Computed values

Compound; Space group; Case; experiment; Functional; Remark; Result
In3Sc4N7; R3m; -; -; DFT (r2SCAN); -; reciprocal of the direction-averaged inverse hole effective mass 0.432 mₑ
Ga3BP4; R3m; -1% uniaxial strain along [0001]; -; DFT-PBEsol; doubtful; "⟨ε_∞⟩ 10.70; isotropically averaged refractive index n(λ → ∞) 3.271"
TlCl2Br; Cm; -; -; rVV10; -; formation energy per atom -0.80 eV per atom
CrMo2Ti; P4/mmm; -; -; hybrid DFT (HSE06); -; Debye temperature (elastic) 448.0 K
ScSbSe3; P2_1/m; -; -; rVV10; -; bulk modulus 34 GPa
BaGe2Si2; P-3m1; -; -; DFT-PBEsol; -; formation energy per atom -0.21 eV per atom
BiSbSe3; Pmn2_1; -; -; DFT (LDA); doubtful: it includes the strain energy of another functional's geometry; formation energy per atom -0.24 eV per atom
Ba2MgB2O6; R-3m; -; -; SevenNet-l3i5+D3(BJ) (machine-learned potential); -; formation energy per atom -2.85 eV per atom
hcp Ir; P6_3/mmc; -; Ir (Fm-3m): volume = 14.15 Å³/atom (diffraction); DFT (r2SCAN); -; average volume per atom 14.4 Å³/atom
GaS; R-3m; +0.75% shear strain between [11-20] and [0001]; -; rVV10; -; "energy difference ΔE with respect to the unstrained lattice 0.038 meV/atom; shearing stress (τ) 0.072 GPa"
Cd5Se4Te; R3m; -; -; r²SCAN-L; -; formation energy per atom -0.67 eV per atom
PdAu2In; F-43m; -; -; r²SCAN-L; -; theoretical bandgap energy 0.00 eV
AuLaBa2; P4/mmm; -; -; hybrid DFT (HSE06); -; formation energy per atom -0.21 eV per atom
AgBO2; I-42d; -; -; rev-vdW-DF2; -; "lowest q = 0 optical phonon frequency ν_opt (minus sign if imaginary) 106.9 1/cm; direction-averaged lattice contribution to the thermal conductivity at 300 K 8.122 W/mK; κ_L perpendicular to c at 300 K 8.201 W/mK; c-axis κ_lat at 300 K 7.965 W/mK; isotopically pure lattice thermal conductivity κ_pure at 300 K, averaged over x, y and z 8.209 W/mK"
Mg4ZnCdSe6; P1; -; -; MACE-MPA-0+D3(BJ) (machine-learned potential); -; "v_t (polycrystal) 2.066 km/s; Debye temperature (elastic) 233.6 K"
YCuAl; C2/m; -; -; hybrid DFT (HSE06); -; density of states N(E) averaged over approximately E_F ± 0.2 eV 0.473 states/eV per atom